| compound | space group | case | functional | remark | result | experiment |
|---|---|---|---|---|---|---|
| TiSi₂O₆ | C222 | -0.75% biaxial strain in the (001) plane | DFT-PBEsol | - | lowest optical phonon at the zone centre (negative if imaginary) -65.66 cm⁻¹; mean electronic relative permittivity 2.768; long-wavelength refractive index (mean over directions) 1.664 | - |
| BiTeF | P63mc | - | DFT (r2SCAN) | - | electron effective mass 0.28 m_e | - |
| Mg2GeTiO6 | Cc | - | DFT (LDA) | - | calculated smallest direct gap 3.746 eV | - |
| PbHfO₃ | P4mm | -1.6% uniaxial strain along [001] | DFT-PBE | - | calculated band gap 2.29 eV | unstrained PbHfO3 (perovskite, Pbam): band gap = 3.4 eV (optical measurement) |
| Hg₃SeTe₂ | I4̄m2 | on the lattice of Cd3SeTe2 | hybrid DFT (HSE06) | - | calculated band gap 0.00 eV | - |
| rhombohedral BaTiO₃ | R3m | +3% biaxial strain in the (0001) plane, other dimensions held | GW (G0W0 from PBE) | - | calculated band gap 4.57 eV | BaTiO3 (P4mm): band gap = 3.3 eV (n-type) |
| Sb₂Se₂Te | R3m | -1% biaxial strain in the (0001) plane | PBE+D3 | - | volume 28.5 Å³/atom | unstrained Sb2Se2Te (R3m): volume = 28.79 Å³/atom (diffraction) |
| wurtzite BP | P63mc | - | GW (G0W0 from PBE) | - | calculated smallest direct gap 3.616 eV | BP (F-43m): smallest direct gap = 4.25 eV (film, photo- and electroreflectance) |
| InCuO | C2/m | - | DFT-PBE | - | density of states within about 0.4 eV of the Fermi level 0.226 states/eV per atom | - |
| In₂GeSiO₇ | Cm | +1.5% uniaxial strain along [100] | PBE+D3(BJ) | doubtful | hole mass (harmonic mean over directions) 2.331 m_e | - |
| B20 OsSi | - | - | GW (G0W0 from PBE) | - | calculated band gap 0.85 eV | band gap = 0.34 eV (cubic) |
| BaAl₄ | I4/mmm | - | PET-OMat-S (machine-learned potential) | without LO-TO splitting | highest zone-center phonon 312 cm-1 | - |